* Li3IrAl2 (space group R3m, rhombohedral): r2SCAN magnetic moment per atom 0.00 μ_B/atom
* Hf3CON (space group Imm2, orthorhombic): PBE E_form -1.66 eV/atom
* Li2AgGa3 (space group I41/amd): r2SCAN width of the photon-energy interval showing hyperbolic behaviour 0.00 eV, C*ab 0.00, L* value 85, a* 0.00, CIELAB b* 0.00, lowest plasma energy Ep over electric-field directions 5.53 eV
* LiOsAs (space group P4/nmm, tetragonal): r²SCAN+rVV10 E_form -0.28 eV/atom
* ThTcBN (space group P4/nmm, tetragonal): r2SCAN E_form -1.03 eV/atom
* Mg3InS4 (space group P4/mmm): r²SCAN+rVV10 E_form -1.37 eV/atom
* Ba3La9AsSe15 (space group R3, rhombohedral): r²SCAN+rVV10 magnetic moment per atom 0.00 μ_B/atom
* LiCa2LuSe4 (space group Cmmm, orthorhombic): r²SCAN+rVV10 theoretical band gap 2.29 eV
* PaRu3C (space group Pm-3m, cubic): r2SCAN flat-surface absorptance averaged over the solar spectrum 47 %, localised surface plasmon Q factor (−ε1/ε2) for 633 nm light 0.00, optical reflectivity at a wavelength of 633 nm 48 %, daylight transmittance at a film thickness of 10 nm 19 %
* AcSi3 (space group P63/mmc): r2SCAN electrical resistivity due to phonon scattering at 300 K in the direction of highest conductivity, calculated with r²SCAN 11.56 uOhm cm
* LiScS2 (space group P-3m1, trigonal): r²SCAN+rVV10 E_form -2.01 eV/atom
* LiPt2S3 (space group P6_3mc, hexagonal): r²SCAN+rVV10 (remark: without LO-TO splitting) highest optical phonon frequency at Γ 362 1/cm
* LuZnAsO (space group R-3m, rhombohedral): HSE06 theoretical minimum direct energy gap 1.19 eV
* C14 Laves phase KAu2 (space group P63/mmc): r2SCAN E_form -0.34 eV/atom
* Pb2SnF6 (space group P2/c, monoclinic): r²SCAN+rVV10 E_form -2.55 eV/atom
* PtTl (space group P63/mmc): r2SCAN mass density 15.91 g cm⁻³, atomization energy per atom 3.92 eV/atom, DOS at the Fermi level 0.339 per eV per atom
* CaCdIn6 (space group Fm-3m): PBEsol E_form -0.15 eV/atom
* Sc3PbN (space group Pm-3m, cubic): PBE mean atomic volume 18.1 Å³/atom
* ScIn (space group P4/mmm, tetragonal): r2SCAN mean atomic volume 22.3 Å³/atom
* BaCN2 (space group P6_3/mmc, hexagonal): PBEsol magnetic moment per atom 0.00 μ_B/atom
* Cs2Pb2O3 (space group I2_13, cubic): r2SCAN mean atomic volume 27.1 Å³/atom
* KGeH3 (space group Cm, monoclinic): G₀W₀@r²SCAN (with r²SCAN's spin-orbit coupling added) theoretical smallest direct gap from G0W0 with spin-orbit coupling 4.97 eV, theoretical offset of the smallest direct gap above the band gap in G0W0 with SOC 0.18 eV
* PbCrO4 (space group I41/amd): HSE06 theoretical minimum direct energy gap 2.68 eV [observed: PbCrO4 (P21/c): optical gap 2.3 eV (at room temperature, by optical absorption, on a natural crystal)]
* ZrGeSb (space group P4/nmm, tetragonal): r²SCAN+rVV10 mass density 7.53 g cm⁻³, signed distance to the hull of all other phases (positive above) -15 meV/atom, atomization energy per atom 4.94 eV/atom, DOS at the Fermi level 0.31 per eV per atom
* Na3TbCl6 (space group R3): r2SCAN mean atomic volume 26.2 Å³/atom
* Na3Ga5S6 (space group C2/m): r2SCAN high-frequency relative permittivity 5.43, min. optical phonon freq. (Γ point) -44 1/cm, highest Γ-point phonon frequency including LO–TO splitting 364 1/cm
* AgTaO3 (space group Cc, monoclinic): r2SCAN high-frequency relative permittivity 5.26, min. optical phonon freq. (Γ point) -23 1/cm, highest Γ-point phonon frequency including LO–TO splitting 853 1/cm
* Ge4As3P5 (space group Cm, monoclinic): r²SCAN+rVV10 magnetic moment per atom 0.00 μ_B/atom
* CsGaTe2 (space group C2/c, monoclinic): HSE06 theoretical band gap 2.13 eV
* Y2WRuB4 (space group Pmn2_1, orthorhombic): PBE magnetic moment per atom 0.00 μ_B/atom
* LiMg4Sb3 (space group R-3m, rhombohedral): r²SCAN+rVV10 DOS effective mass of electrons mde 1.08 m₀, minimum directional electron effective mass 0.23 m₀, largest principal value of the conduction-band effective mass tensor 0.51 m₀, CB to CB+1 separation ΔE at the CBM k-point 0.18 eV, m*_DOS,h 0.63 m₀, mh* along the lightest direction 0.14 m₀
* LaPt2CdIn (space group I-4m2, tetragonal): PBEsol mean atomic volume 21.7 Å³/atom